First-principles data

| formula | symmetry | measured | theory | bulk modulus [GPa] |
|---|---|---|---|---|
| CsI | Fm-3m | CsI (Pm-3m): bulk modulus = 12.6 GPa (adiabatic) | DFT-PBEsol | 10 |
| InGa2Al3Sb6 | Cm | - | PET-MAD-S 1.6 (machine-learned potential) | 48 |
| KLaRu2S6 | P4/mmm | - | MACE-MPA-0 (machine-learned potential) | 84 |
| Sn3Ge3Si4 | Imm2 | - | SevenNet-0 (machine-learned potential) | 57 |
| GeSn3 | P2/m | - | PET-OMAD-S (machine-learned potential) | 44 |
| NiMnSSe | R3m | - | PET-OMat-S (machine-learned potential) | 80 |
| Se | R-3 | Se (phase not stated): bulk modulus = 9.1 GPa (measurement temperature between 1 and 300 K) | DFT (LDA) | 29 |
| fcc Ir | - | bulk modulus = 341 GPa (fcc, 300 K, neon pressure medium, to 70 GPa, XRD compression) | DFT (LDA) | 393 |
| ZnHg3Se4 | P-43m | - | DFT-PBE | 46 |
| Zr2Ga3Al3 | P-4m2 | - | PET-OMAD-S (machine-learned potential) | 95 |
| CrN | I4/mmm | CrN (Pnma): bulk modulus = 262 GPa (powder, 295 K, synchrotron XRD in a diamond-anvil cell) | DFT-PBE | 246 |
| rock-salt ScN | - | bulk modulus = 221 GPa (powder, synchrotron XRD in a diamond anvil cell to 53.9 GPa) | DFT-PBEsol | 213 |
| Mg3NiC4 | Immm | - | PET-OMat-S (machine-learned potential) | 120 |
| ZrTa4W3C8 | R3m | - | PET-MAD-S 1.6 (machine-learned potential) | 276 |
| Hf2V2GeSi | P4mm | - | PET-OMat-S (machine-learned potential) | 158 |
| WTaTe4 | P-3m1 | - | rVV10 | 39 |
| Li2NiIn | F-43m | - | PW91 | 62 |
| HfZrGeTiO8 | I-4 | - | SevenNet-0+D3(BJ) (machine-learned potential) | 211 |
| simple cubic Ge | Pm-3m | Ge (Fd-3m): bulk modulus = 77 GPa (298 K) | DFT-PBE | 68 |
| YSc2InN4 | P2/m | - | DFT-PBEsol | 190 |
| zinc-blende GaSb | - | bulk modulus = 56.14 GPa (298 K, isothermal) | DFT-PBE | 46 |
| Nb3VC4 | Pm-3m | - | DFT-PBEsol | 318 |
| Hf3MoC4 | Pm-3m | - | DFT-PBEsol | 278 |
| Fe9CoPd2 | P4/mmm | - | MACE-MPA-0 (machine-learned potential) | 181 |
| Cd3SeTe2 | Imm2 | - | DFT-PBEsol | 45 |
| HgZnSTe | P3m1 | - | SevenNet-0 (machine-learned potential) | 43 |
| epsilon-In2S3 | - | In2S3 (I41/amd): bulk modulus = 63 GPa (powder, high-pressure X-ray diffraction) | DFT-PBE | 70 |
| HfSnSi2O8 | I-4m2 | - | MACE-MPA-0 (machine-learned potential) | 205 |
| AlN | Fm-3m | bulk modulus = 295 GPa (powder, diamond anvil cell equation of state) | DFT-r2SCAN | 274 |
| AlSb | F-43m | bulk modulus = 59.3 GPa (sphalerite, 300 K, from elastic constants, ultrasonic wave propagation) | DFT-PBE | 49 |
| PbNaO2 | P4/mmm | - | SevenNet-0 (machine-learned potential) | 79 |
| Al2NP | R3m | - | MACE-MPA-0 (machine-learned potential) | 113 |